Simulation summary

Compound  Symmetry  System  Theory  Remark  Result  observed
Ba2PbS3  P-3m1  P3m1 order with 33% unlike pairs  CAM-B3LYP  doubtful: it includes the strain energy of another functional's geometry  energy relative to the P-3m1 order with 33% unlike pairs 0.017 meV/atom  -
tetragonal W4Ru5Al  P4/mmm  at the lattice parameters of Ta4Ru5Al  DFT-r2SCAN  -  mean distance to the nearest neighbour 2.700 Å; mean distance from the W site to its first shell of neighbours 2.854 Å  -
rhombohedral C3H12GaN  R3m  at 6 GPa  HSE06+D3  without LO-TO splitting  top optical phonon 3177 cm-1  -
rhombohedral BaIn2SnO6  R-3  -  DFT (LDA)  doubtful  hole mass (harmonic mean over directions) 2.442 m_e  -
tetragonal Ti6IrCo  I4/mmm  -  MACE-MPA-0 (machine-learned potential)  -  bulk modulus 151 GPa  -
La2Ni4ZnGa3  P-4m2  +2.4% uniaxial strain along [110]  DFT-r2SCAN  -  volume 17.3 Å³/atom  -
tetragonal Nb6MoPd  I4/mmm  -1.5% biaxial strain parallel to (110)  DFT-r2SCAN  -  density of states within about 0.2 eV of the Fermi level 0.742 states/eV per atom; energy relative to the unstrained cell 6.795 meV/atom; mean in-plane stress, positive in tension -4.032 GPa  -
orthorhombic CrFeH  Pmma  +0.75% biaxial strain parallel to (100)  DFT-r2SCAN  -  volume 7.8 Å³/atom  -
hexagonal Ni10CuPd  P-6m2  -  DFT-PBEsol  doubtful  lattice constant c 24.29 Å  -
orthorhombic MoWO5  Amm2  -  DFT-HSE06  -  calculated band gap 0.00 eV  -
orthorhombic Rb2Ag2HfS4  C222  -  TPSSh  -  calculated smallest direct gap 3.180 eV  -
β-tin silicon  I4_1/amd  -  r2SCAN+D4  -  volume 15.1 Å³/atom  Si (Fd-3m): volume 20.02 Å³/atom (298 K, diffraction)
NiPd4In  Cmmm  at 1.5 GPa  DFT-HSE06  -  net moment 0.17 μB/atom  -
orthorhombic CoAuCu4  Pmmm  -  PET-OMat-S (machine-learned potential)  -  volume 12.8 Å³/atom  -
LuB12  Fm-3m  -  r2SCAN-L  -  volume 7.9 Å³/atom  -
trigonal Zr4SnS7Se3  P3m1  -  r2SCAN+D3(BJ)  -  hole mass (harmonic mean over directions) 0.349 m_e  -
monoclinic CoRuBr6  C2/m  -  r2SCAN+rVV10  -  density 5.143 g/cm³; mean distance to the nearest neighbour 2.421 Å; lattice constant a 6.369 Å; lattice constant b 10.89 Å; lattice constant c 6.378 Å; β of the conventional cell 111.1 °  -
monoclinic NiMo2Si2  C2/m  uniaxial [001] strain of +2%, laterally clamped  DFT-r2SCAN  -  density of states within about 0.2 eV of the Fermi level 0.452 states/eV per atom; energy relative to the unstrained cell 5.810 meV/atom; uniaxial stress, positive in tension 7.120 GPa  -
Be6CdHgTe8  F-43m  -  DFT-PBEsol  doubtful  static permittivity 10.6  -
TiZr2S5Se  Cm  -  r2SCAN+D3(BJ)  -  volume 22.0 Å³/atom  -
tetragonal Ca4Sb2S  I-42d  +0.5% biaxial strain parallel to (001)  DFT-HSE06  -  volume 28.7 Å³/atom  -
trigonal Ta2Sn3Te10  P-3m1  +1% biaxial strain parallel to (0001)  HSE06+D3(BJ)  -  calculated band gap 0.00 eV  -
cubic Fe3CuO  Pm-3m  -  PET-OMat-S (machine-learned potential)  -  lowest optical phonon at the zone centre (negative if imaginary) 86.63 cm⁻¹  -
wurtzite InN  P63mc  -  DFT-HSE06  doubtful: it includes the strain energy of another functional's geometry  energy relative to the R3m structure -9.22 meV/atom  -